GGA-PBE predicts that L10 CuAu has an enthalpy of formation of -0.05 eV atom⁻¹. Experimentally, it has a formation enthalpy of -18 kJ/mol (at 320 K, by liquid tin solution calorimetry).
r2SCAN meta-GGA predicts that Cs3Mn4P3Cl2 (space group P4/mmm, no. 123) has a volumetric mass density of 4.15 g/cm3, an E_hull (compound itself excluded from the hull) of 1 meV atom⁻¹ and a cohesive energy of the solid of 3.50 eV atom⁻¹.
GGA-PBE predicts that KIrS2 (space group P-3m1, no. 164) has a volume of 20.8 A^3/atom.
r2SCAN meta-GGA predicts that CeNiGa6 (space group P4/mmm, no. 123) has a volumetric mass density of 7.24 g/cm3, an E_hull (compound itself excluded from the hull) of -18 meV atom⁻¹, a cohesive energy of the solid of 3.69 eV atom⁻¹ and a N(EF) of 0.37 per eV per atom.
r2SCAN+rVV10 gives Rb2ReI2Cl4 (space group I4/m, no. 87) a highest magnetic moment on any atom of 1.82 μB, a saturation magnetisation μ_0M_s of 0.00 T and an energy of the lowest non-ferromagnetic order relative to the ferromagnetic state of -17 meV per magnetic atom.
r2SCAN+rVV10 predicts that CuIn2Br3 (space group Cmcm) has a volumetric mass density of 5.09 g/cm3, an E_hull (compound itself excluded from the hull) of 136 meV atom⁻¹ and a cohesive energy of the solid of 2.89 eV atom⁻¹.
r2SCAN meta-GGA predicts that Mo6Co7 μ phase has a volume of 12.8 A^3/atom. Experimentally, it has a volume of 12.90 Å³/atom (diffraction).
r2SCAN+U gives LiMoF4 (space group P2/m, no. 10) a calculated band-gap energy of 4.12 eV.
r2SCAN+rVV10 gives bismuth monobromide (space group C2/m, no. 12) an enthalpy of formation of -0.53 eV atom⁻¹.
GGA-PBE gives Cs2As3 (space group Fmmm, no. 69) a magnetic moment of 0.00 μB per atom.
r2SCAN meta-GGA gives Th7Rh3 (space group P6_3mc, no. 186) an incompressibility of 78 GPa.
GGA-PBE predicts that Ba4NiCoN4 (space group P4/mmm, no. 123) has a volumetric mass density of 5.56 g/cm3, a cohesive energy of the solid of 4.26 eV atom⁻¹ and a N(EF) of 0.30 per eV per atom.